Computed values

Within HSE06 hybrid DFT, Ca4O10Ti3 (#139) (at 20 GPa) is found to have an a-axis length of 3.724 Å, a c lattice constant of 26.31 Å, a calculated density of 4.223 g/cm³, a mean nearest-neighbour distance of 1.988 Å, a minimum first-shell distance around Ti of 1.862 Å and a distance from Ti to its farthest first-shell neighbor of 1.907 Å. Measurements on TiO2 (Pnma) find a = 9.459, b = 2.958, c = 4.902 Å (diffraction, on the paper's own axes) and a density of 3.87 g/cm³ (TiO2-R (ramsdellite)). ramsdellite TiO2 (Pnma) was studied in HSE06 hybrid DFT, where its a-axis length equals 9.429 Å, its b-axis lattice constant equals 2.954 Å, its c lattice constant equals 4.893 Å, its calculated density equals 3.893 g/cm³, its mean nearest-neighbour distance equals 1.884 Å and its minimum first-shell distance around Ti equals 1.878 Å. CaPd2SiP (I4mm) was studied in r2SCAN meta-GGA, where its a-axis length equals 4.138 Å, its c lattice constant equals 9.908 Å, its calculated density equals 6.107 g/cm³, its mean nearest-neighbour distance equals 2.492 Å, its minimum first-shell distance around Si equals 2.234 Å and its distance from Si to its farthest first-shell neighbor equals 2.442 Å. Co5Cu (#10) (-3% biaxial strain parallel to (010)) was studied in DFT (PBEsol), where its a-axis length equals 4.149 Å, its b-axis lattice constant equals 2.514 Å, its c lattice constant equals 5.840 Å, its calculated density equals 9.764 g/cm³, its mean nearest-neighbour distance equals 2.367 Å and its minimum first-shell distance around Co equals 2.352 Å. Within HSE06 hybrid DFT, Mg2HgZnS4 (Cm) is found to have an a-axis length of 13.22 Å, a b-axis lattice constant of 4.000 Å, a c lattice constant of 6.968 Å, a calculated density of 4.052 g/cm³, a mean nearest-neighbour distance of 2.412 Å and a β (conventional cell) of 99.92 °. Al4In2P3Sb3 (#156) was studied in r2SCAN meta-GGA, where its a-axis length equals 4.209 Å, its c lattice constant equals 20.73 Å, its calculated density equals 4.154 g/cm³ and its mean nearest-neighbour distance equals 2.497 Å. In the lab, Sb2O3 (valentinite, Pccn) shows a density of 5.79 g/cm³. Within r2SCAN+D3(BJ), antimony(III) oxide (Sb2O3) (#11) is found to have an a-axis length of 6.917 Å, a b-axis lattice constant of 7.554 Å, a c lattice constant of 6.973 Å, a calculated density of 5.545 g/cm³, a mean nearest-neighbour distance of 1.980 Å and a β (conventional cell) of 106.6 °. Within r2SCAN meta-GGA, AlRuTi (#38) is found to have an a-axis length of 7.997 Å, a b-axis lattice constant of 5.223 Å, a c lattice constant of 8.818 Å, a calculated density of 6.345 g/cm³ and a mean nearest-neighbour distance of 2.583 Å. Within r2SCAN meta-GGA, As3GaIn3Sb (#123) is found to have an a-axis length of 4.067 Å, a c lattice constant of 11.44 Å, a calculated density of 6.679 g/cm³ and a mean nearest-neighbour distance of 2.718 Å. In the lab, unstrained In2Pt3 (hexagonal Pt3Tl2 type, P63/mmc) shows a = 5.576, c = 13.692 Å (300 K, x-ray powder diffraction). In2Pt3 (#194) (-3% [1-100] uniaxial strain) was studied in r2SCAN meta-GGA, where its a-axis length equals 5.511 Å, its c lattice constant equals 13.95 Å, its calculated density equals 14.44 g/cm³, its mean nearest-neighbour distance equals 2.740 Å, its minimum first-shell distance around In equals 2.733 Å and its distance from In to its farthest first-shell neighbor equals 2.912 Å. Cu2GeSTe3Zn (#8) was studied in r2SCAN meta-GGA, where its a-axis length equals 8.229 Å, its b-axis lattice constant equals 8.303 Å, its c lattice constant equals 7.084 Å, its calculated density equals 5.692 g/cm³, its mean nearest-neighbour distance equals 2.403 Å and its β (conventional cell) equals 125.0 °. Hf5Zr3Pt2Cu2 (Cm) (at 1.5 GPa) was studied in r2SCAN meta-GGA, where its a-axis length equals 9.088 Å, its b-axis lattice constant equals 9.097 Å, its c lattice constant equals 5.968 Å, its calculated density equals 12.25 g/cm³, its mean nearest-neighbour distance equals 2.829 Å and its minimum first-shell distance around Cu equals 2.817 Å. L12 CrPd3 (#221) was studied in r2SCAN meta-GGA, where its a-axis length equals 3.894 Å, its calculated density equals 10.44 g/cm³, its mean nearest-neighbour distance equals 2.754 Å, its minimum first-shell distance around Cr equals 2.754 Å and its distance from Cr to its farthest first-shell neighbor equals 2.754 Å. Sn2PtS6 (P-3m1) was studied in r2SCAN+rVV10, where its a-axis length equals 3.621 Å, its c lattice constant equals 17.11 Å, its calculated density equals 5.341 g/cm³ and its mean nearest-neighbour distance equals 2.509 Å. Within DFT (PBEsol), AuNi6Pt (#123) (-0.75% biaxial strain parallel to (001)) is found to have an a-axis length of 3.593 Å, a c lattice constant of 7.299 Å, a calculated density of 13.11 g/cm³, a mean nearest-neighbour distance of 2.535 Å, a minimum first-shell distance around Ni of 2.533 Å and a distance from Ni to its farthest first-shell neighbor of 2.589 Å. In the lab, ZnTe (F-43m) at ambient pressure shows a density of 5.64 g/cm³ (300 K). Within r2SCAN meta-GGA, zinc telluride (ZnTe) (#194) (at 4 GPa) is found to have an a-axis length of 4.415 Å, a c lattice constant of 6.343 Å, a calculated density of 5.987 g/cm³ and a mean nearest-neighbour distance of 2.549 Å. Cr3NbHf2N6 (P3m1) was studied in r2SCAN meta-GGA, where its a-axis length equals 3.093 Å, its c lattice constant equals 14.75 Å, its calculated density equals 9.376 g/cm³ and its mean nearest-neighbour distance equals 2.148 Å. Experiment gives unstrained As2Te3 (R-3m) a = 4.047, c = 29.492 Å (300 K, powder diffraction). Experiment gives unstrained As2Te3 (monoclinic, C2/m) a density of 6.25 g/cm³. Within HSE06+D3, beta-arsenic tritelluride (#166) (+1.5% biaxial strain parallel to (0001)) is found to have an a-axis length of 4.084 Å, a c lattice constant of 28.78 Å, a calculated density of 6.383 g/cm³, a mean nearest-neighbour distance of 2.851 Å, a minimum first-shell distance around Te of 2.821 Å and a distance from Te to its farthest first-shell neighbor of 2.971 Å. Ta3W5 (#155) was studied in r2SCAN meta-GGA, where its a-axis length equals 7.259 Å, its c lattice constant equals 8.901 Å, its calculated density equals 17.93 g/cm³ and its mean nearest-neighbour distance equals 2.640 Å. Within r2SCAN meta-GGA, S4Zr5 (#87) (at 5 GPa) is found to have an a-axis length of 10.02 Å, a c lattice constant of 3.513 Å, a calculated density of 5.504 g/cm³, a mean nearest-neighbour distance of 2.638 Å, a minimum first-shell distance around S of 2.629 Å and a distance from S to its farthest first-shell neighbor of 2.710 Å. Within DFT (PBEsol), OSe3Te (#1) is found to have an a-axis length of 4.059 Å, a b-axis lattice constant of 6.240 Å, a c lattice constant of 9.763 Å, a calculated density of 5.285 g/cm³, a mean nearest-neighbour distance of 2.246 Å and a minimum first-shell distance around O of 1.991 Å. Ni4Pt (#71) was studied in r2SCAN meta-GGA, where its a-axis length equals 2.599 Å, its b-axis lattice constant equals 3.507 Å, its c lattice constant equals 12.79 Å, its calculated density equals 12.25 g/cm³ and its mean nearest-neighbour distance equals 2.448 Å. Within r2SCAN+rVV10, GeS7Sb4 (#164) is found to have an a-axis length of 3.875 Å, a c lattice constant of 21.66 Å, a calculated density of 4.622 g/cm³ and a mean nearest-neighbour distance of 2.687 Å. FeNiPd2 (#123) (-1% biaxial strain parallel to (001)) was studied in DFT (PBEsol), where its a-axis length equals 3.737 Å, its c lattice constant equals 3.674 Å, its calculated density equals 10.60 g/cm³, its mean nearest-neighbour distance equals 2.620 Å, its minimum first-shell distance around Fe equals 2.620 Å and its distance from Fe to its farthest first-shell neighbor equals 2.642 Å. Within HSE06+D3, ScBr2I (C2/m) (-1.2% biaxial strain in the (001) plane) is found to have an a-axis length of 6.685 Å, a b-axis lattice constant of 12.12 Å, a c lattice constant of 6.984 Å, a calculated density of 4.032 g/cm³, a mean nearest-neighbour distance of 2.700 Å and a minimum first-shell distance around I of 2.870 Å. Measurements on unstrained LaFeO3 (orthorhombic perovskite, Pbnm setting, Pnma) find a density of 6.656 g/cm³ (X-ray density). lanthanum orthoferrite (LaFeO3) (#74) (+0.8% biaxial strain parallel to (001)) was studied in r2SCAN meta-GGA, where its a-axis length equals 5.582 Å, its b-axis lattice constant equals 7.935 Å, its c lattice constant equals 5.577 Å, its calculated density equals 6.527 g/cm³, its mean nearest-neighbour distance equals 2.086 Å and its minimum first-shell distance around La equals 2.362 Å. BaSrSn4 (P2/m) was studied in r2SCAN meta-GGA, where its a-axis length equals 5.550 Å, its b-axis lattice constant equals 4.647 Å, its c lattice constant equals 8.031 Å, its calculated density equals 5.611 g/cm³, its mean nearest-neighbour distance equals 3.087 Å and its β (conventional cell) equals 90.19 °. Within r2SCAN meta-GGA, Ba4MgAgSn4 (Cm) is found to have an a-axis length of 12.35 Å, a b-axis lattice constant of 5.176 Å, a c lattice constant of 12.50 Å, a calculated density of 5.509 g/cm³, a mean nearest-neighbour distance of 3.209 Å and a β (conventional cell) of 119.3 °. Within r2SCAN meta-GGA, Ag2Au6CaSr3 (#22) (at 2 GPa) is found to have an a-axis length of 7.471 Å, a b-axis lattice constant of 9.468 Å, a c lattice constant of 16.30 Å, a calculated density of 9.796 g/cm³, a mean nearest-neighbour distance of 2.882 Å and a minimum first-shell distance around Ca of 3.224 Å. In the lab, C14H10 (P21) shows a = 8.474, b = 6.172, c = 9.48 Å (299 K, X-ray diffraction, on the paper's own axes). Within r2SCAN+D3(BJ), phenanthrene (C14H10) (at 1.5 GPa) is found to have an a-axis length of 8.024 Å, a b-axis lattice constant of 5.702 Å, a c lattice constant of 9.032 Å, a calculated density of 1.440 g/cm³, a mean nearest-neighbour distance of 1.135 Å and a minimum first-shell distance around C of 1.078 Å. Experimentally, Ag3Sn (P63/mmc) has a = 2.98 Å (hcp). Experimentally, Ag3Sn (Pmmn) has a density of 9.83 g/cm³ (aged filings). Within r2SCAN meta-GGA, Ag3Sn (#194) is found to have an a-axis length of 6.037 Å, a c lattice constant of 4.784 Å, a calculated density of 9.729 g/cm³ and a mean nearest-neighbour distance of 2.949 Å. GaSbSeTe2 (#160) (at 2 GPa) was studied in r2SCAN+D3(BJ), where its a-axis length equals 4.012 Å, its c lattice constant equals 28.62 Å, its calculated density equals 6.566 g/cm³, its mean nearest-neighbour distance equals 2.813 Å, its minimum first-shell distance around Sb equals 2.924 Å and its distance from Sb to its farthest first-shell neighbor equals 2.949 Å.